Task: estimate the PET-OMat-S (machine-learned potential) result for orthorhombic Ti2CrCoPt2Al2 (F222).
Answer: shear modulus (Hill average) 68.33 GPa, Young's modulus (Hill average) 180.5 GPa, highest zone-centre vibration of the computed cell 349.9 cm⁻¹, energy relative to the P-4m2 order 45.23 meV/atom, Poisson's ratio (Hill average) 0.321 and longitudinal speed of sound in a polycrystal 5.206 km/s

Q: What does DFT (PBEsol) give for BaTaNO2 (P4/mmm)?
A: The shear modulus (Hill average) is 132.9 GPa, the Young's modulus (Hill average) is 327.5 GPa, the elastic constant C11 is 391.7 GPa, the elastic constant C12 is 106.4 GPa and the elastic constant C13 is 98.70 GPa.

Q: What does PET-OMat-S (machine-learned potential) give for tetragonal Mg2ScZn (I4/mmm)?
A: The shear modulus (Hill average) is 30.77 GPa, the Young's modulus (Hill average) is 76.32 GPa, the elastic constant C11 is 92.33 GPa, the elastic constant C12 is 16.64 GPa, the elastic constant C13 is 39.96 GPa and the elastic constant C33 is 63.20 GPa.

Task: estimate the rVV10 result for monoclinic WOF4 (C2/c).
Answer: shear modulus (Hill average) 6.19 GPa, Young's modulus (Hill average) 16.19 GPa and Poisson's ratio (Hill average) 0.308

Task: estimate the r2SCAN+D3(BJ) result for monoclinic AsOF (P2_1/c).
Answer: shear modulus (Hill average) 9.67 GPa, Young's modulus (Hill average) 24.51 GPa and Poisson's ratio (Hill average) 0.267

Q: What does MACE-MPA-0 (machine-learned potential) give for MoCoPd2 (P4/mmm)?
A: The shear modulus (Hill average) is 105.1 GPa, the Young's modulus (Hill average) is 270.4 GPa, the elastic constant C11 is 322.6 GPa, the elastic constant C12 is 165.1 GPa, the elastic constant C13 is 149.1 GPa and the elastic constant C33 is 326.0 GPa.

Q: What does PET-MAD-S 1.6+D3(BJ) (machine-learned potential) give for triclinic AlTeF (P-1)?
A: The shear modulus (Hill average) is 13.82 GPa, the Young's modulus (Hill average) is 34.39 GPa and the Poisson's ratio (Hill average) is 0.244.

Task: estimate the PET-OMAD-S (machine-learned potential) result for rhombohedral NbVRu3Pb2 (R3m).
Answer: shear modulus (Hill average) 58.47 GPa, Young's modulus (Hill average) 158.5 GPa, elastic constant C11 255.6 GPa, elastic constant C12 156.4 GPa, elastic constant C13 139.1 GPa and elastic constant C33 266.6 GPa

Q: What does MACE-MPA-0 (machine-learned potential) give for hexagonal MgNi2Al (P6_3/mmc)?
A: The shear modulus (Hill average) is 52.68 GPa, the Young's modulus (Hill average) is 135.1 GPa, the energy relative to the P4/mmm structure is 75.32 meV/atom, the Poisson's ratio (Hill average) is 0.282, the longitudinal speed of sound in a polycrystal is 5.918 km/s and the transverse speed of sound in a polycrystal is 3.259 km/s.

Q: What does MACE-MPA-0 (machine-learned potential) give for YPtSn (F-43m)?
A: The shear modulus (Hill average) is 16.23 GPa, the Young's modulus (Hill average) is 44.78 GPa, the elastic constant C11 is 89.23 GPa, the elastic constant C12 is 48.04 GPa, the elastic constant C44 is 13.84 GPa and the Poisson's ratio (Hill average) is 0.379.

Task: estimate the rev-vdW-DF2 result for 1T-HfSe2 (P-3m1).
Answer: shear modulus (Hill average) 25.10 GPa, Young's modulus (Hill average) 60.64 GPa, elastic constant C11 118.1 GPa, elastic constant C12 23.35 GPa and elastic constant C13 8.58 GPa

Task: estimate the PET-OMat-S (machine-learned potential) result for HfNbMnFe (F-43m).
Answer: shear modulus (Hill average) 80.38 GPa, Young's modulus (Hill average) 211.2 GPa, elastic constant C11 358.2 GPa, elastic constant C12 103.9 GPa, elastic constant C44 58.62 GPa and Poisson's ratio (Hill average) 0.314

Q: What does DFT (PBEsol) give for RbBaAs (P-62m)?
A: The shear modulus (Hill average) is 7.81 GPa, the Young's modulus (Hill average) is 21.21 GPa, the elastic constant C11 is 34.90 GPa, the elastic constant C12 is 26.17 GPa and the elastic constant C13 is 14.13 GPa.

Task: estimate the GFN1-xTB (tight binding) result for orthorhombic ordered Si0.5Ge0.5 (Pnnm) (on the lattice of SiSn).
Answer: shear modulus (Hill average) 27.54 GPa, Young's modulus (Hill average) 70.85 GPa, Poisson's ratio (Hill average) 0.286, longitudinal speed of sound in a polycrystal 5.462 km/s, transverse speed of sound in a polycrystal 2.989 km/s and elastic Debye temperature 330.2 K

Task: estimate the EAM (force field) result for monoclinic FePt2Ni6 (C2/m).
Answer: shear modulus (Hill average) 59.99 GPa, Young's modulus (Hill average) 162.2 GPa, Poisson's ratio (Hill average) 0.352, longitudinal speed of sound in a polycrystal 4.535 km/s, transverse speed of sound in a polycrystal 2.168 km/s and elastic Debye temperature 321.2 K

Q: What does PET-OMAD-S+D3(BJ) (machine-learned potential) give for trigonal NaHf2N3 (P-3m1)?
A: The shear modulus (Hill average) is 96.55 GPa, the Young's modulus (Hill average) is 238.1 GPa, the elastic constant C11 is 395.1 GPa, the elastic constant C12 is 108.4 GPa, the elastic constant C13 is 42.91 GPa and the elastic constant C33 is 227.8 GPa.

Task: estimate the PET-OMat-S (machine-learned potential) result for orthorhombic ZrIr2Si (Cmcm).
Answer: shear modulus (Hill average) 94.07 GPa, Young's modulus (Hill average) 247.4 GPa, Poisson's ratio (Hill average) 0.315, longitudinal speed of sound in a polycrystal 5.121 km/s, transverse speed of sound in a polycrystal 2.661 km/s and elastic Debye temperature 353.8 K

Q: What does EAM (force field) give for monoclinic Fe2PtCu2Ni2 (C2/m)?
A: The shear modulus (Hill average) is 54.52 GPa, the Young's modulus (Hill average) is 146.8 GPa, the Poisson's ratio (Hill average) is 0.346, the longitudinal speed of sound in a polycrystal is 4.524 km/s, the transverse speed of sound in a polycrystal is 2.195 km/s and the elastic Debye temperature is 324.8 K.

Q: What does MACE-MPA-0 (machine-learned potential) give for rhombohedral ordered Cs0.25Rb0.75GdTe2 (R-3m)?
A: The shear modulus (Hill average) is 14.09 GPa, the Young's modulus (Hill average) is 35.49 GPa, the elastic constant C11 is 44.58 GPa, the elastic constant C12 is 12.01 GPa, the elastic constant C13 is 15.75 GPa and the elastic constant C33 is 44.88 GPa.

Task: estimate the DFT (PBEsol) result for weberite-type La3NbO7 (Pnma).
Answer: shear modulus (Hill average) 59.95 GPa, Young's modulus (Hill average) 152.7 GPa, Poisson's ratio (Hill average) 0.273, longitudinal speed of sound in a polycrystal 5.504 km/s and transverse speed of sound in a polycrystal 3.074 km/s
Experimentally, La3NbO7 (Pnma) has a Poisson's ratio of 0.267 (polycrystal, 97.3% dense, ultrasonic pulse-echo).

Q: What does rVV10 give for monoclinic MgMoO4 (C2/c)?
A: The shear modulus (Hill average) is 40.66 GPa, the Young's modulus (Hill average) is 99.21 GPa and the Poisson's ratio (Hill average) is 0.220.

Q: What does DFT (PBEsol) give for orthorhombic ordered Mg0.6Zn0.4S0.4Te0.6 (Imm2)?
A: The shear modulus (Hill average) is 16.19 GPa, the Young's modulus (Hill average) is 43.75 GPa, the Poisson's ratio (Hill average) is 0.351, the longitudinal speed of sound in a polycrystal is 4.180 km/s and the transverse speed of sound in a polycrystal is 2.002 km/s.

Task: estimate the PET-OMat-S (machine-learned potential) result for tetragonal Rh4AuMg3 (P4/mmm).
Answer: shear modulus (Hill average) 53.91 GPa, Young's modulus (Hill average) 142.3 GPa, elastic constant C11 231.3 GPa, elastic constant C12 42.59 GPa, elastic constant C13 118.0 GPa and elastic constant C33 162.7 GPa

Task: estimate the hybrid DFT (HSE06) result for trigonal NaCrS2 (P-3m1).
Answer: shear modulus (Hill average) 40.69 GPa, Young's modulus (Hill average) 100.9 GPa, elastic constant C11 141.1 GPa, elastic constant C12 40.28 GPa, elastic constant C13 27.62 GPa and elastic constant C33 114.7 GPa